Calculations on LiC (Immm) (biaxial ε_∥ = +2%, (001) plane) with HSE06@PBE yield a calculated direct gap E_g,dir of 4.809 eV. With HSE06@PBE, we obtain for a freestanding sheet of bismuth sulfide (ε = +6% along the shortest lattice translation, zero transverse strain) a calculated direct gap E_g,dir of 1.903 eV. With HSE06, we obtain for a freestanding sheet of zirconium disulfide a calculated direct gap E_g,dir of 2.598 eV. With HSE06, we obtain for GaInS2 (P-6m2) a calculated direct gap E_g,dir of 1.950 eV. With HSE06, we obtain for cubic K2SnCl6 (Fm-3m) (+2.25% biaxial strain in the (001) plane, other dimensions held) a calculated direct gap E_g,dir of 3.817 eV. With LDA, we obtain for Sn2TiS3Se3 (P3m1) (remark: doubtful: the gap is so narrow that the bands may be crossed or inverted) a calculated direct gap E_g,dir of 0.286 eV. Calculations on GeF2 (P212121) with HSE06@PBE yield a calculated direct gap E_g,dir of 5.519 eV. With PBEsol, we obtain for anti-K2NiF4-type Ca4Sb2O a calculated direct gap E_g,dir of 1.095 eV. Calculations on Y2ScGaN4 (P2/m) with GW (G0W0 from PBE) yield a calculated direct gap E_g,dir of 1.063 eV. With HSE06, we obtain for Sc3AlN4 (P-6m2) a calculated direct gap E_g,dir of 2.977 eV. With HSE06@PBE, we obtain for GaB4P5 (Cm) (biaxial ε_∥ = +1.2%, (001) plane) a calculated direct gap E_g,dir of 1.365 eV. With HSE06@PBE, we obtain for KO4Cl (F-43m) (at a pressure of 1.5 GPa) a calculated direct gap E_g,dir of 7.180 eV. In the lab, KO4Cl (Pnma) at ambient pressure shows a band gap of 6.0 eV (approximate value). Calculations on K2PtH4 (I4/mmm) (-0.8% uniaxial strain along [100]) with HSE06@PBE yield a calculated direct gap E_g,dir of 3.855 eV. Calculations on rocksalt thallium bromide with PBEsol yield a calculated direct gap E_g,dir of 1.839 eV. In the lab, TlBr (Pm-3m) shows a smallest direct gap of 3.02 eV. Calculations on AlInPAs (R3m) (shear strain of +4.5% between the [1-100] and [0001] directions) with HSE06+D3(BJ) yield a calculated direct gap E_g,dir of 1.361 eV. With HSE06@PBE, we obtain for InGa3O6 (Cm) (+2.4% uniaxial strain along [001], other dimensions held) a calculated direct gap E_g,dir of 3.159 eV. In experiments on In0.5Ga1.5O3 (alloy, monoclinic beta-Ga2O3 type (dominant), C2/m), the band gap is 4.55 eV (film). With revPBE, we obtain for alpha-quartz silica a calculated direct gap E_g,dir of 6.210 eV. Measurements on SiO2 (P42/mnm) find an optical gap of 8.75 eV (single crystal, 290 K, optical absorption threshold). Calculations on GaSBr (Pmmn) with LDA yield a calculated direct gap E_g,dir of 1.311 eV. With HSE06@PBE, we obtain for SnSi2Ge3 (C222) (biaxial ε_∥ = -2%, (001) plane) a calculated direct gap E_g,dir of 0.697 eV. With HSE06@PBE, we obtain for Ga3B3N5As (Cm) (+1.6% uniaxial strain along [100]) a calculated direct gap E_g,dir of 1.414 eV. With r²SCAN, we obtain for a freestanding sheet of Mo2S3Se (uniaxial Δa/a_0 = +1.5%, with a the shortest lattice vector) a calculated direct gap E_g,dir of 1.641 eV. With HSE06@PBE, we obtain for In4Te3S (Cmmm) (+1.6% (001) biaxial strain, out-of-plane dimension fixed) a calculated direct gap E_g,dir of 0.659 eV. With rev-vdW-DF2, we obtain for Ti2ZrBa3O9 (Pmm2) a calculated direct gap E_g,dir of 2.527 eV. With HSE06@PBE, we obtain for Ge5STe4 (Cm) (biaxial ε_∥ = +1.2%, (001) plane) a calculated direct gap E_g,dir of 0.992 eV.